Simulation summary

With WC, we obtain for Co1 Ir2 Zr1 in P4/mmm, tetragonal a computed band gap of 0.00 eV. With WC, we obtain for Ag2CuAl9 in C2/m a computed band gap of 0.00 eV. Calculations on Ag2 Au1 Ni3 Pd3 Sn6 in R3, rhombohedral ((10-10) plane strained biaxially by -1%) with r2SCAN meta-GGA yield a computed band gap of 0.00 eV. Calculations on C18H4Cl4N4S4 in P-1, triclinic with HSE06+D3(BJ) yield a computed band gap of 1.86 eV. With MS2, we obtain for In2 N1 P1 in R3m, rhombohedral a computed band gap of 0.00 eV. With HSE06 hybrid DFT, we obtain for Al1 Ir1 Ta1 Tc1 in P4/nmm, tetragonal a computed band gap of 0.00 eV. With SCAN+rVV10, we obtain for Hf5 N4 in I4/m, tetragonal a computed band gap of 0.00 eV. Calculations on Co1 Ni1 Pt1 Si3 in Pmm2, orthorhombic with AM05 yield a computed band gap of 0.00 eV. Calculations on alpha-Hg2MoO4 with HSE06 hybrid DFT yield a computed band gap of 2.59 eV. With r2SCAN meta-GGA, we obtain for Au2 Hg2 Pb3 Sb4 in P-3m1, trigonal a computed band gap of 0.00 eV. Calculations on Bi2 Mg1 O6 in P42/mnm, tetragonal with r²SCANh yield a computed band gap of 0.81 eV. In the lab, it shows an optical gap of 1.8 eV (at an unstated temperature, on a degenerate n-type polycrystal). With HSE06+D3, we obtain for tetragonal CHN (1 GPa) a computed band gap of 8.14 eV. Calculations on Rb2K2Cd2SnSi in Amm2 with r²SCAN+rVV10 yield a computed band gap of 0.29 eV. With BLYP, we obtain for Ba2ScS4 in I4/mmm a computed band gap of 0.00 eV. Calculations on Co2 O7 P2 in P21/c, monoclinic with HSE06 hybrid DFT yield a computed band gap of 4.76 eV. With HSE12s, we obtain for MnTiF6 in P-1 (-1% biaxial strain in the (010) plane) a computed band gap of 4.23 eV.